How well do first-principles methods describe TlCl (Pm-3m)?

Band gap
- calculated, evGW0, on the r2SCAN+rVV10 structure: 3.80 eV
- calculated, PBE0: 3.58 eV
- calculated, SCAN: 2.43 eV
- calculated, HISS, on the r2SCAN+rVV10 structure: 3.00 eV
- calculated, r2SCAN: 2.51 eV
- calculated, PBEsol: 1.79 eV
- calculated, LDA: 1.56 eV
- calculated, HSE06, changed by as much as spin-orbit coupling changes the semilocal one, on the r2SCAN+rVV10 structure: 2.11 eV
- calculated, r2SCAN-L: 2.44 eV
- calculated, HSE06: 2.73 eV
- calculated, PBE: 2.19 eV
- calculated, GW (G0W0@PBE): 3.21 eV
- calculated, MS2: 2.09 eV
- calculated, r2SCANh, on the r2SCAN+rVV10 structure: 2.92 eV
- lab: 3.22 eV (indirect)
- lab: 3.2 eV (cubic)

Lattice constant a
- calculated, rev-vdW-DF2: 3.825 Å
- calculated, BLYP: 4.018 Å
- calculated, r2SCAN: 3.838 Å
- calculated, vdW-DF2: 3.981 Å
- calculated, SCAN: 3.819 Å
- calculated, LDA: 3.694 Å
- calculated, revPBE: 4.003 Å
- calculated, r2SCAN-L: 3.848 Å
- calculated, r2SCAN+rVV10: 3.794 Å
- calculated, PBE: 3.897 Å
- calculated, HSE06: 3.882 Å
- calculated, PBEsol: 3.767 Å
- calculated, PBE0: 3.875 Å
- calculated, optB86b-vdW: 3.814 Å
- lab: 3.842 Å (cubic, 298 K, asymmetric X-ray film method)
- lab: 3.84 Å
- lab: 3.834 Å (CsCl type, 298 K)

C11
- calculated, PBE0: 42.6 GPa
- calculated, vdW-DF3-opt2: 47.2 GPa
- calculated, B3LYP: 38.6 GPa
- calculated, PBEsol: 47.7 GPa
- calculated, revTPSS: 44.8 GPa
- calculated, HSE06: 41.8 GPa
- calculated, r2SCAN: 47.2 GPa
- calculated, r2SCAN+rVV10: 51.1 GPa
- calculated, LDA: 55.1 GPa
- calculated, RPBE: 32.2 GPa
- calculated, revPBE: 33.9 GPa
- calculated, vdW-DF-cx: 47.7 GPa
- calculated, PET-MAD-S 1.6 (machine-learned potential): 45.64 GPa
- calculated, PBE: 40 GPa
- lab: 40.3 GPa (single crystal)
- lab: 40.15 GPa (cubic, single crystal, 298 K)
- lab: 40.1 GPa (single crystal)